Computed values

[r²SCAN] Lu2O2(SO3) [P-1]: volume = 12 Å3/atom
[r²SCAN] CoGe2Y [Cmcm, #63]: volume = 18 Å3/atom
[r²SCAN] Ce2EuO4 [Fd-3m, #227]: volume = 19 Å3/atom
[r2SCAN+rVV10] GaGeTe [P-3m1]: volume = 28 Å3/atom
[r²SCAN] Bi2MnNa2 [Ibam, #72]: volume = 31 Å3/atom
[r²SCAN] Co4In2NbTa [P4/mmm, #123]: volume = 14 Å3/atom
[r²SCAN] FeSbTe [P2_1/c, #14]: volume = 20 Å3/atom
[r2SCAN+rVV10] rock-salt SnTe [Fm-3m]: volume = 32 Å3/atom [expt.: volume = 31.55 Å³/atom (diffraction)]